Calculated properties

cubic barium zirconate (Pm-3m) was studied in DFT-LDA, where its formation energy equals -3.65 eV/atom. In experiments on it, the formation enthalpy is -1779 kJ/mol (cubic perovskite, powder, 298.15 K, bomb calorimetry).
Within PBE+D3, KIO4 (I41/a) is found to have a formation energy of -0.75 eV/atom. Experiment gives KIO4 (I41/a) a formation enthalpy of -467.2 kJ/mol (298 K).
Within G0W0@PBE, bismuthinite (bismuth sulfide) (Pnma) (on the r2SCAN+rVV10 structure) is found to have a calculated band gap of 1.84 eV. In experiments on it, the band gap is 1.3 eV (orthorhombic).
matlockite-type lead fluorobromide was studied in AM05, where its elastic constant C33 equals 14.5 GPa, its elastic constant C44 equals 16.2 GPa and its elastic constant C66 equals 27.2 GPa.
alpha-iron tetraphosphide (on the r2SCAN structure) was studied in evGW0, where its calculated band gap equals 1.24 eV. Experimentally, FeP4 (P21/c) has a band gap of 0.32 eV (monoclinic, 300 K, thermal gap, twice the resistivity activation energy, resistivity vs temperature).
hexagonal AlNiY (P-62m) was studied in MACE-MPA-0 (a learned potential that was trained on PBE), at its own relaxed structure and not DFT's, where its formation energy equals -0.60 eV/atom.
tetragonal AgZr2 (I4/mmm) was studied in GGA-PBE, where its lattice constant a equals 3.257 Å and its lattice constant c equals 12.147 Å. In the lab, it shows a = 3.253 Å (C11b).
alpha-lithium orthoborate was studied in DFT-LDA, where its calculated least direct gap equals 5.66 eV.